Simulation summary

GeSiSn in P3m1, uniaxial strain ∥ [11-20]: -1% by r2SCAN meta-GGA → atomic volume 25.6 Å^3/atom
CsCl-type AgZn by r²SCAN+D3(BJ) → atomic volume 15.2 Å^3/atom [experimental value: volume = 15.72 Å³/atom (diffraction)]
HfSiC2 in R3m, +1.5% biaxial strain in the (0001) plane by DFT (PBEsol) → atomic volume 13.2 Å^3/atom
orthorhombic platinum silicide in Pnma by PET-MAD-S 1.6 (machine-learned potential) → atomic volume 15.2 Å^3/atom [experimental value: volume = 14.79 Å³/atom (diffraction)]
half-Heusler MnNiSb in F-43m by vdW-DF-cx → atomic volume 16.8 Å^3/atom [experimental value: volume = 17.23 Å³/atom (diffraction)]
AgCu2Al3 in P2/m by DFT-LDA → atomic volume 13.8 Å^3/atom
Ge3Si11 in Imm2, at 6 gigapascals by GFN1-xTB (tight binding) → atomic volume 21.1 Å^3/atom
Mg3ZnO4 in Pm-3m by DFT-LDA → atomic volume 9.1 Å^3/atom
Ge7Si2Sn in R3m, -1% biaxial strain parallel to (0001) by PET-MAD-S 1.6 (machine-learned potential) → atomic volume 23.1 Å^3/atom
CuMn4FeS8 in F-43m by DFT (PBEsol) → atomic volume 15.2 Å^3/atom
Ge3Se4Sn in Pm, -0.75% biaxial strain parallel to (001) by rev-vdW-DF2 → atomic volume 24.1 Å^3/atom
tetragonal silicon disulfide in I-42d by DFT-LDA → atomic volume 20.8 Å^3/atom [experimental value: volume = 21.34 Å³/atom (diffraction)]
F3N3Re2 in C2, uniaxial strain ∥ [001]: +0.75% by DFT (PBEsol) → atomic volume 12.7 Å^3/atom
GeNi8Si3 in Pm, uniaxial strain ∥ [001]: -2.4% by PET-OMAD-S (machine-learned potential) → atomic volume 10.8 Å^3/atom
LaScNiO4 in I4mm by DFT (PBEsol) → atomic volume 11.6 Å^3/atom
O8Ru3Ti in C2/m by MACE-MPA-0 (machine-learned potential) → atomic volume 10.9 Å^3/atom